Calculated properties

[r2SCAN] tetragonal ordered Ba₀.₅Sr₀.₅O (P4/mmm, #123): lowest q = 0 optical phonon frequency ν_opt (minus sign if imaginary) = -52.77 cm⁻¹
[PBEsol] orthorhombic Mn₃O₄ (Fdd2, #43): computed bandgap = 0.66 eV
[PBEsol] orthorhombic HfSnO₄ (Cmmm, #65), biaxially strained by +2% in the (001) plane: average volume per atom = 12.8 Å^3/atom
[GFN1-xTB (tight binding)] orthorhombic Si₄CGe₃ (Amm2, #38), uniaxial strain ∥ [010]: -1.6%: average volume per atom = 19.6 Å^3/atom
[PBE] trigonal CdZnSSe (P3m1, #156), biaxially strained by +3% in the (112̄0) plane: computed bandgap = 0.36 eV [experimental value: Cd0.5Zn0.5S0.5Se0.5 (wurtzite, P63mc): band gap = 2.43 eV (film, 300 K, optical transmission)]
[PBE] kagome LuMn6Sn6 (P6/mmm), no spin (remark: doubtful): density of electronic states g(E) within roughly 0.4 eV on either side of the Fermi level = 1.682 states/eV per atom
[optB88-vdW] orthorhombic LaYPt₄Si₄ (Cmmm, #65), under uniaxial strain of +1% in the [100] direction, other dimensions fixed: computed bandgap = 0.00 eV
[PBE+D2] orthorhombic TiRu₃O₈ (Immm, #71), biaxially strained by -0.8% in the (001) plane: density of electronic states g(E) within roughly 0.4 eV on either side of the Fermi level = 0.641 states/eV per atom
[mBJ] trigonal Cd₄Hg₂SSe₅ (P3m1, #156): conduction-band effective mass = 0.13 mₑ
[PBE] Tm5Co2Sb (I4/mcm): average volume per atom = 23.3 Å^3/atom
[HSE06] rhombohedral GeBi₂Te₄ (R3̄m, #166), biaxially strained by -3% in the (0001) plane: computed bandgap = 0.86 eV [experimental value: unstrained GeBi2Te4 (R-3m): optical gap = 0.23 eV (298 K)]
[r2SCAN] rhombohedral CoNi₃Si₄ (R3, #146): average volume per atom = 10.9 Å^3/atom